Calculated properties

hexagonal Na1 Nb1 S2 (P6_3/mmc, No. 194), under biaxial strain of -0.75% in the (0001) plane; GGA-PBE; volume 18 Å³ per atom [measured: unstrained Na1 Nb1 S2 (P63/mmc): volume = 17.81 Å³/atom (diffraction)]